Calculated properties

We ran r2SCAN meta-GGA on Sr2Ca2Pb2P2BiSb [Cm] and found that its computed band-gap energy is 0.49 eV. We ran vdW-DF2 on intermetallic ScIrGa2 [Cmcm] (uniaxially strained by +3% along [010], zero transverse strain) (remark: doubtful: it relaxed to a cell whose proportions differ from the given one's by over 8%) and found that its computed band-gap energy is 0.00 eV. In the lab, CuAl (body-centered orthorhombic) shows a band gap of 0 eV (metallic, no gap). When intermetallic CuAl [Cmme] is calculated with BEEF-vdW, the computed band-gap energy is 0.00 eV. We ran HSE06 hybrid DFT on sodium copper titanium sulfide (NaCu3TiS4) [P-43m] and found that its computed band-gap energy is 2.76 eV. We ran mBEEF on HfSeTe [P3m1] (uniaxially strained by +3.6% along [11-20], zero transverse strain) and found that its computed band-gap energy is 0.00 eV. When Ge2S2SeTe [P3m1] is calculated with vdW-DF3-opt1, the computed band-gap energy is 0.00 eV. When ilmenite-type ZnGeO3 (biaxially strained by -1.2% in the (0001) plane) is calculated with DSH, the computed band-gap energy is 5.96 eV. We ran HSE06 hybrid DFT on intermetallic LaV2CoIr [Cmcm] (with the lattice vectors of LaTi2CoIr) and found that its computed band-gap energy is 0.00 eV. When Sn2CdZnMg2O8 [Imm2] is calculated with DFT (PBEsol), the computed band-gap energy is 1.80 eV. When MgBeGe2As4 [I-42m] is calculated with r2SCAN meta-GGA (remark: doubtful: the gap is so narrow that the bands may be crossed or inverted), the computed band-gap energy is 0.08 eV. When MgHgI2 [P63/mmc] is calculated with WC, the computed band-gap energy is 2.97 eV. We ran AM05 on silver yttrium bismuth telluride (Ag2YBiTe4) [P2/m] (with the lattice vectors of Na2YBiTe4) and found that its computed band-gap energy is 0.00 eV. We ran DFT (PBEsol) on intermetallic Ag2Sn [P-1] and found that its computed band-gap energy is 0.00 eV. We ran HSE06 hybrid DFT on LaCd2 [P6/mmm] and found that its computed band-gap energy is 0.00 eV. When Sn5GeSi3C [Cm] (-4.5% (001) biaxial strain, out-of-plane dimension fixed) is calculated with HSE06 hybrid DFT, the computed band-gap energy is 0.00 eV. Measurements on Cu4O3 (I41/amd) find a band gap of 1.34 eV (film, UV-visible transmission). When copper oxide (Cu4O3) [I41/amd] is calculated with HSE06 hybrid DFT (remark: doubtful), the computed band-gap energy is 1.82 eV.